Computed values

Formula  Space group  Case  Method  Remark  Result  measured
LuNbSe4  P-6m2  -  PBE+D3(BJ)  -  volume 23 Å³/atom  -
W3MoSe6Te2  Pmm2  +2% uniaxial strain along [001], other dimensions held  PBE+D3(BJ)  -  hole mass (harmonic mean over directions) 0.986 m_e; energy relative to the unstrained cell 4.289 meV/atom; uniaxial stress, positive in tension 3.295 GPa  -
monoclinic Ge4SSe2Te  Pm, No. 6  -  GLLB-SC  -  hole mass (harmonic mean over directions) 0.359 m_e  -
orthorhombic GeSi11  C222, No. 21  -  DFT-PBEsol  -  density of states within about 0.4 eV of the Fermi level 0.357 states/eV per atom  -
tetragonal W3MoO12  P4mm, No. 99  -  WC  -  computed band gap 0.1 eV  -
trigonal TiMoAlC  P-3m1, No. 164  at 2 GPa  DFT-PBEsol  -  computed band gap 0.0 eV  -
hexagonal LaIr3Ge2  P6/mmm, No. 191  +1.5% uniaxial strain along [1-100]  AM05  -  volume 18 Å³/atom  -
In3PSb2  Imm2  -  DFT (LDA)  -  computed band gap 0.0 eV  -
Sr2ZrRuO6  I4/m  -  DFT-r2SCAN  -  density of states within about 0.2 eV of the Fermi level 0.253 states/eV per atom; spin polarisation near the Fermi level -100 %; largest spin moment on one atom 1.458 μB  -
CdPbO2  -  freestanding sheet  HSE03  -  computed band gap 2.3 eV  -
Sr2InSbS6  Pmm2  -  PET-OMat-S (machine-learned potential)  -  bulk modulus 39 GPa  -
HfZr2Se6  -  freestanding sheet  DFT-PBEsol  -  ionization energy 5.5 eV  -
tetragonal TiCd  P4/nmm, No. 129  -  DFT-PBE  -  formation energy -0.1 eV/atom  -
ScInGa2O6  R3  R3 order with 100% unlike pairs  DFT (LDA)  doubtful: it includes the strain energy of another functional's geometry  energy relative to the R3 order with 54% unlike pairs -7.507 meV/atom  -
SiO2  P6222  -1.2% biaxial strain in the (0001) plane  DFT-PBE  -  computed smallest direct gap 5.777 eV  unstrained SiO2 (P42/mnm): optical gap 8.75 eV (single crystal, 290 K, optical absorption threshold)
HfPtSe4  P2/m  -  HSE03  -  computed band gap 0.4 eV  -